First-principles data

crystal; symmetry; system; experimental value; theory; remark; result
Sc2N; P63mc; -; -; DFT-HSE06; -; near-Fermi-level density of states (DOS, window half-width ≈ 0.2 eV) 0.530 states/eV per atom
orthorhombic Hg2SeTe; Pmmn; -; -; PET-OMat-S (machine-learned potential); -; volume per atom 26.9 Å^3/atom
monoclinic Rb2KInI4; P2/m; -; -; PET-OMat-S (machine-learned potential); -; "VRH shear modulus G 4.85 GPa; E_VRH 12.56 GPa; ω_max(Γ) of the simulation cell 98.56 cm⁻¹; Voigt-Reuss-Hill Poisson ratio ν_VRH 0.294; longitudinal acoustic velocity (polycrystalline average) 2.167 km s⁻¹; transverse wave speed cT in a polycrystalline solid 1.171 km s⁻¹"
monoclinic Ca4PBiBrCl; P2/m; -; -; DFT-PBEsol; -; E_form -1.48 eV atom⁻¹
tetragonal CoCuAl; I4mm; -; -; BEEF-vdW; -; E_form -0.20 eV atom⁻¹
rhombohedral Sc2Te3; R-3; -; -; DFT (LDA); -; computed Eg^dir 0.292 eV
trigonal RbHgInF6; P312; -; -; DFT-HSE06; doubtful: it includes the strain energy of another functional's geometry; E_form -2.35 eV atom⁻¹
orthorhombic Mg2C3; Pnnm; -; -; HISS; -; computed band gap Eg 2.76 eV
tetragonal NbPO5; P4/nmm; +0.8% biaxial strain in the (100) plane; -; DFT-HSE06; -; "c-axis lattice parameter 4.187 angstrom; theoretical density 3.902 g/cm³; average nearest-neighbour interatomic distance 1.585 angstrom; minimum distance from Nb to its nearest neighbors 1.730 angstrom; largest Nb–ligand distance in the first coordination shell 1.995 angstrom; relative change in the (100) interplanar spacing -0.299 %"
CaAg; Cmcm; -; volume = 27.05 Å³/atom (diffraction); AM05; -; volume per atom 26.3 Å^3/atom
tetragonal La3FeSb; P4mm; -; -; DFT (LDA); -; near-Fermi-level density of states (DOS, window half-width ≈ 0.2 eV) 0.822 states/eV per atom
orthorhombic Mo3Ru; Immm; -; -; SevenNet-l3i5 (machine-learned potential); -; volume per atom 15.5 Å^3/atom
cubic LiYPtSi; F-43m; -; -; DFT-r2SCAN; -; electron band mass 0.47 m_0
orthorhombic ScHf4Ti; Amm2; -; -; DFT-HSE06; -; "longitudinal acoustic velocity (polycrystalline average) 4.305 km s⁻¹; transverse wave speed cT in a polycrystalline solid 2.539 km s⁻¹; Debye characteristic temperature from elastic data 298.9 K"
Ca3NbO4; P2/c; -; -; DFT-r2SCAN; without LO-TO splitting; highest phonon wavenumber at q = 0 (without LO–TO splitting) 498 cm⁻¹
InAl3P2Sb2; P-4m2; on the lattice of InGa3P2Sb2; -; GW (G₀W₀@r2SCAN); -; computed band gap Eg 1.83 eV
tetragonal Y3Rh2Ag; P4/mmm; +0.75% biaxial strain in the (001) plane; -; DFT-r2SCAN; doubtful; "near-Fermi-level density of states (DOS, window half-width ≈ 0.2 eV) 0.703 states/eV per atom; E(ε) − E(0) 0.951 meV/atom"
rhombohedral Pd3B2; R-3c; -; -; PET-OMAD-S (machine-learned potential); -; lowest q = 0 optical phonon frequency ν_opt (minus sign if imaginary) 82.55 cm⁻¹
diamond (C); -; -; band gap = 5.47 eV (diamond II); HSEsol; -; computed band gap Eg 5.23 eV
monoclinic SbTe5; P2/m; +3% biaxial strain in the (001) plane; -; DFT-PBEsol; -; lowest q = 0 optical phonon frequency ν_opt (minus sign if imaginary) -31.86 cm⁻¹
orthorhombic La3SbAs2; Immm; -; -; DFT-HSE06; -; lowest q = 0 optical phonon frequency ν_opt (minus sign if imaginary) 77.00 cm⁻¹
hexagonal BaRh3Ga2; P6/mmm; -; -; SevenNet-0 (machine-learned potential); -; bulk modulus K 104 GPa
tetragonal WRu2Cu; P4/mmm; on the lattice of WPt2Cu; -; DFT-r2SCAN; -; "near-Fermi-level density of states (DOS, window half-width ≈ 0.2 eV) 1.240 states/eV per atom; Drude plasma energy ħω_p averaged over directions 6.284 eV; ab-plane unscreened plasma frequency 6.898 eV; Drude plasma frequency for light polarized along c 4.827 eV; ρ × λ (directional average) 5.854 10⁻¹⁶ Ω m²; resistivity–mean free path product in the basal plane 4.982 10⁻¹⁶ Ω m²"
tetragonal Zr8ZnCdGa2; P422; -; -; DFT-r2SCAN; -; "theoretical density 6.966 g/cm³; average nearest-neighbour interatomic distance 2.796 angstrom; lattice parameter along the a axis 6.896 angstrom; c-axis lattice parameter 5.248 angstrom; mean interatomic distance between zinc and its 2 nearest neighbouring atoms 2.624 angstrom; mean interatomic distance between cadmium and its 2 nearest neighbouring atoms 2.624 angstrom"
tetragonal CaSn2S3; I4/mmm; -; -; vdW-DF3-opt2; -; "VRH shear modulus G 30.85 GPa; E_VRH 78.64 GPa; elastic stiffness c11 104.9 GPa; elastic stiffness c12 55.40 GPa; elastic stiffness c13 16.59 GPa; elastic stiffness c33 136.6 GPa"
Ca2Si3O8; C2/m; -; -; DFT-PBEsol; -; Debye characteristic temperature from elastic data 696.0 K
trigonal Ba2SrO3; P-3m1; -; -; EV93; -; computed band gap Eg 2.83 eV
orthorhombic Mg3Hf3Ni5Pd; Cmm2; -; -; SevenNet-l3i5 (machine-learned potential); -; bulk modulus K 95 GPa
cubic BaSr3Pd; Pm-3m; -; -; PET-OMat-S (machine-learned potential); -; "longitudinal acoustic velocity (polycrystalline average) 2.974 km s⁻¹; transverse wave speed cT in a polycrystalline solid 1.649 km s⁻¹; Debye characteristic temperature from elastic data 151.4 K"
rhombohedral MgGa4As4Se; R3m; -; -; DFT-r2SCAN; -; computed band gap Eg 0.77 eV
MgAg2GeS4; I-4; on the lattice of MgAg2SnS4; -; DD-RSH-CAM; -; computed Eg^dir 2.738 eV
tetragonal CoAl4; I4/mmm; -; -; DFT-r2SCAN; -; volume per atom 14.2 Å^3/atom